Benchmark for Sr(N3)2 (Fddd)

Static dielectric constant: calculated: PBE 6.93; PBE+D3 6.61; B3LYP 6.62; HSEsol 6.27; HSE06 6.64; PBE0 6.58; PBEsol 6.51; r2SCAN 6.14; revPBE+D3 6.9; LDA 6.13; revPBE 7.86; r²SCAN+D3 6.06; r²SCAN+D4 6.19; BLYP 7.02 | measured: 8.3
Density: calculated: r²SCAN+rVV10 2.8 g/cm³; PBE0 2.68 g/cm³; r2SCAN 2.73 g/cm³; HSE06 2.67 g/cm³; r²SCANh 2.74 g/cm³ | measured: 2.73 g/cm³
Bulk modulus: calculated: r2SCAN 42 GPa; HSE06 38 GPa; PET-OMat-S (machine-learned potential) 36.27 GPa; r²SCAN+rVV10 46 GPa; PBEsol 41.67 GPa | measured: 26 GPa; 49.1 GPa
Formation energy: calculated: HSE06 -0.093 eV/atom; PET-OMat-S (machine-learned potential) -0.29 eV/atom; r²SCAN+rVV10 -0.287 eV/atom; B3LYP -0.066 eV/atom; r²SCAN+D4 -0.274 eV/atom; PBE -0.157 eV/atom; PBEsol -0.268 eV/atom; SevenNet-l3i5 (machine-learned potential) -0.256 eV/atom; optPBE-vdW -0.286 eV/atom; LDA -0.477 eV/atom; RPBE -0.031 eV/atom; PBEsol+D3(BJ) -0.573 eV/atom; PBE0 -0.094 eV/atom; SG4 -0.218 eV/atom | measured: 8.8 kJ/mol, or 0.013 eV/atom (formation enthalpy, 298 K); 6.8 kJ/mol, or 0.01 eV/atom (formation enthalpy); 1.7 kcal/mol, or 0.0105 eV/atom (formation enthalpy); 7.2 kJ/mol, or 0.0107 eV/atom (formation enthalpy, 298 K)